Simulation summary

Calculations on Sn2Pd3Au2 (space group C2/m, no. 12) with PBEsol yield a calculated VBM–CBM gap of 0.00 eV.

Calculations on the (110) facet of PdW4Ta5 (space group P4/mmm, no. 123) (film thickness 9.1 Å) with HSE06 yield a calculated VBM–CBM gap of 0.00 eV.

With HSE06, we obtain for the (100) facet of MoP2 (molybdenum diphosphide) (space group Cmc21, no. 36) (film thickness 4.7 Å) a calculated VBM–CBM gap of 0.00 eV. Experimentally, bulk MoP2 (orthorhombic Cmc21) has a band gap of 0 eV (metallic, no gap).

With r²SCAN+rVV10, we obtain for the (101) surface of NbMo4Cr (space group P4/mmm) (11.8 Å film) a calculated VBM–CBM gap of 0.00 eV.

Calculations on the (11-20) surface of Sc2PBi (space group R3m) (7.4 Å film) with HSE06 yield a calculated VBM–CBM gap of 0.00 eV.

Calculations on Bi3Sr4LiO12 (space group Im-3m, no. 229) with HSE06 yield a calculated VBM–CBM gap of 2.22 eV.

With HSE06, we obtain for the (100) facet of In3TiZr4 (space group I4/mmm, no. 139) (film thickness 6.5 Å) a calculated VBM–CBM gap of 0.00 eV.

With PBEsol, we obtain for a (0001) film of Ta5Mo2 (about 13 Å thick ({111} on the underlying cubic axes), with W for the outermost Ta) a calculated VBM–CBM gap of 0.00 eV.

Calculations on the (100) facet of InLaOSe2 (space group P4/nmm, no. 129) (film thickness 8.2 Å) with BLYP yield a calculated VBM–CBM gap of 1.47 eV.

Calculations on the (110) facet of Co3Zr2Si4 (space group Cmce, no. 64) (film thickness 9.6 Å) with HSE06 yield a calculated VBM–CBM gap of 0.00 eV.

Calculations on a two-dimensional (2D) nanosheet of ordered SnS0.25Se1.75 (space group Cm, no. 8) (1-layer slab) with PBEsol yield a calculated VBM–CBM gap of 0.78 eV.

With GW (G0W0 from r²SCAN), we obtain for the (010) facet of ordered Cd0.8Hg0.2S0.6Se0.4 (space group Imm2, no. 44) (film thickness 10.5 Å) a calculated VBM–CBM gap of 2.50 eV.

Calculations on the (110) facet of La2MgCa (space group P4mm, no. 99) (film thickness 7.8 Å) with LDA yield a calculated VBM–CBM gap of 0.00 eV.

Calculations on the (100) surface of CeCu2Si2 (space group I4/mmm) (4.0 Å film) with HISS yield a calculated VBM–CBM gap of 0.00 eV. Experiment gives bulk CeCu2Si2 (I4/mmm) a band gap of 0 eV (a metal, no gap).

With mBEEF, we obtain for La4PdSeO2 (space group P2/m) a calculated VBM–CBM gap of 0.00 eV.

Calculations on Ag3Cu3Ti4 (space group Amm2, no. 38) with PBEsol (remark: not the ground state) yield a calculated VBM–CBM gap of 0.00 eV.

With PBEsol, we obtain for NiMn2Cr (space group Fm-3m, no. 225) (remark: doubtful) a calculated VBM–CBM gap of 0.00 eV.

Calculations on the (001) surface of K2UO4 (space group I4/mmm) (19.8 Å film) with HSE06 yield a calculated VBM–CBM gap of 3.95 eV.

Calculations on CSn2Pb (space group Pmn21, no. 31) with HSE06 yield a calculated VBM–CBM gap of 0.00 eV.

Calculations on Ni2Pd2Pt4Fe11Mn (space group I4mm, no. 107) with PBEsol yield a calculated VBM–CBM gap of 0.00 eV.

With HSE06, we obtain for PbSnGa2Mg8 (space group I4/mmm, no. 139) a calculated VBM–CBM gap of 0.00 eV.

With HSE06, we obtain for the (100) facet of Ag2MgSiS4 (space group I-42m, no. 121) (film thickness 5.5 Å) a calculated VBM–CBM gap of 3.46 eV.

With GW (G0W0 from PBE), we obtain for the (010) facet of AgAlS2 (silver aluminum sulfide) (space group Pna21, no. 33) (film thickness 7.9 Å) a calculated VBM–CBM gap of 3.88 eV. In experiments on bulk AgAlS2 (chalcopyrite, I-42d), the band gap is 3.13 eV.

With HSE06, we obtain for the (100) facet of CuAu4 (space group I4/m, no. 87) (film thickness 9.6 Å) a calculated VBM–CBM gap of 0.00 eV.

With PBEsol, we obtain for a (10-10) thin film of Ga2Cu3Pd4 (with a thickness of about 7 Å, orientation given in the ordered crystal's own axes) a calculated VBM–CBM gap of 0.00 eV.

With PBEsol, we obtain for VCoO4 (space group Cmcm, no. 63) a calculated VBM–CBM gap of 0.34 eV.

Calculations on a (11-20) thin film of RuMoGe (with a thickness of about 8 Å, orientation given in the ordered crystal's own axes) with HSE06 yield a calculated VBM–CBM gap of 0.00 eV.

Calculations on the (010) facet of Mg2C3 (magnesium sesquicarbide) (space group C2/m, no. 12) (film thickness 7.0 Å) with HSE03 yield a calculated VBM–CBM gap of 2.14 eV.

With HSE06, we obtain for a (001) thin film of Al2Cr (~12 Å thick, outermost Al replaced by In) a calculated VBM–CBM gap of 0.00 eV.

Calculations on the (100) facet of Zn2CuAg (space group I-4m2, no. 119) (film thickness 5.6 Å) with HSE06 yield a calculated VBM–CBM gap of 0.00 eV.

With PBEsol, we obtain for SnLi2S3 (space group Cc, no. 9) a calculated VBM–CBM gap of 1.99 eV. Experimentally, SnLi2S3 (C2/c) has a band gap of 2.38 eV.

With HSE06, we obtain for a (10-10) thin film of PtCo (~9 Å thick, outermost Pt replaced by Al) a calculated VBM–CBM gap of 0.00 eV.